Computed values

* chalcopyrite silver indium telluride: r2SCAN meta-GGA heat of formation -0.38 eV/atom [measured: formation enthalpy -115 kJ/mol (at 298 K, by electromotive force measurements)]
* Ca3InP3 [Pnma]: r2SCAN meta-GGA heat of formation -1.16 eV/atom
* Ba7LaO8 [Fm-3m]: r2SCAN+rVV10 heat of formation -2.88 eV/atom
* CdInGaS4 [I-4]: r2SCAN+rVV10 heat of formation -0.80 eV/atom
* BaPdCu [Imma]: r2SCAN+rVV10 heat of formation -0.26 eV/atom
* Zr2O3 [P-4m2]: GGA-PBEsol heat of formation -3.23 eV/atom
* NaBiS2 [Fd-3m]: r2SCAN meta-GGA heat of formation -0.88 eV/atom
* Tl11AgSr12Br24Cl12 [Imm2]: r2SCAN+rVV10 heat of formation -1.93 eV/atom
* TaPd9In2 [P4/mmm]: r2SCAN meta-GGA heat of formation -0.53 eV/atom
* Pm2Mo3O12 [C2/c]: HSE06 hybrid DFT heat of formation -2.53 eV/atom
* MgNiIn2 [Cmcm]: r2SCAN meta-GGA heat of formation -0.18 eV/atom
* Th5Be4Ga2Si5 [P-3m1]: r2SCAN meta-GGA heat of formation -0.60 eV/atom
* Sr2MnGeO6 [Fm-3m]: r2SCAN+rVV10 heat of formation -2.60 eV/atom
* Rb2ZnCl4 [Pnma]: r2SCAN+rVV10 heat of formation -1.99 eV/atom
* osmium dioxide [Pa-3]: r2SCAN meta-GGA heat of formation -0.97 eV/atom [measured: OsO2 (P42/mnm): formation enthalpy -295.8 kJ/mol (298.15 K, solid-electrolyte emf with DSC heat capacity)]
* La4Mg3W3O18 [C2]: HSE06 hybrid DFT heat of formation -2.91 eV/atom
* USiSe [I4/mmm]: r2SCAN meta-GGA heat of formation -1.00 eV/atom
* Y4Fe2O9 [P21/c]: r2SCANh heat of formation -3.18 eV/atom
* CaThB4C4 [P4/mnc]: r2SCAN meta-GGA heat of formation -0.45 eV/atom
* ordered Mg0.75Zn0.25Te [I-42m]: r2SCAN+rVV10 heat of formation -0.89 eV/atom
* Mo2Pd [C2/m], spin-restricted: r2SCAN meta-GGA heat of formation -0.01 eV/atom
* Nb5WOs2 [P-4m2]: r2SCAN meta-GGA heat of formation -0.27 eV/atom
* BaZr4Tc3Bi [P4/nmm]: GGA-PBEsol heat of formation -0.46 eV/atom
* NiWO4 [P2/c]: r2SCAN+rVV10 heat of formation -2.03 eV/atom [measured: formation enthalpy -1130 kJ/mol (298 K, Kubaschewski's thermochemical tables)]